DFT results

[MACE-MPA-0+D3(BJ) (machine-learned potential)] Al4NP3 (space group R3m): V/N = 18 Å^3/atom
[GGA-PBEsol] Zn6Se4TeS (space group C222): V/N = 23 Å^3/atom
[r²SCAN] Cs4CdHgTe4 (space group I222): V/N = 47 Å^3/atom
[r2SCAN+D3(BJ)] Ga2AlInSe6 (space group Cm): V/N = 24 Å^3/atom
[Stillinger-Weber (force field)] Cd2ZnHg3S5Te (space group P1): V/N = 25 Å^3/atom
[PET-OMAD-S (machine-learned potential)] Sc6Ag5AuAl6 (space group P3): V/N = 18 Å^3/atom
[r²SCAN] Sc2PSe (space group R-3m): V/N = 20 Å^3/atom
[GGA-PBEsol] ScIn3GaN5 (space group R3m): V/N = 14 Å^3/atom
[GGA-PBEsol] CsTcF6 (space group R-3m): V/N = 18 Å^3/atom
[HSE] ZnHfN2 (space group I-42d): V/N = 14 Å^3/atom
[GGA-PBEsol] CaMn2Bi2 (space group P2_1/m) (remark: not the ground state): V/N = 23 Å^3/atom
[GGA-PBEsol] CaFeC (space group P4/nmm): V/N = 16 Å^3/atom
[GGA-PBEsol] Cu2ZnGeS2Se2 (space group Pmn2_1): V/N = 20 Å^3/atom
[SCAN+rVV10] Zn6GeO8 (space group Fm-3m): V/N = 10 Å^3/atom
[MACE-MPA-0 (machine-learned potential)] PtPdNi2 (space group R-3m): V/N = 14 Å^3/atom
[r²SCAN] γ-Ag2WO4: V/N = 15 Å^3/atom
[HSE] CaLa2Ag6 (space group P6/mmm): V/N = 25 Å^3/atom
[HSE06+D3] Bi3SbS8 (space group Cm): V/N = 24 Å^3/atom
[MACE-MPA-0+D3(BJ) (machine-learned potential)] Y4ScAlO9 (space group P2_1/c): V/N = 14 Å^3/atom
[PET-OMat-S (machine-learned potential)] MnCo5Ga2 (space group I4/mmm): V/N = 12 Å^3/atom
[SevenNet-l3i5 (machine-learned potential)] Rb2CaZn2Se4 (space group C2/m): V/N = 29 Å^3/atom
[SevenNet-0 (machine-learned potential)] SrTeF6 (space group C2/m): V/N = 21 Å^3/atom
[PET-OMat-S (machine-learned potential)] Ag3AuGeSb3 (space group P4/mmm): V/N = 23 Å^3/atom
[r²SCAN] SeO2 (space group P4_12_12): V/N = 14 Å^3/atom; vs experimental value: SeO2 (P42/mbc): volume 14.58 Å³/atom (139 K, diffraction)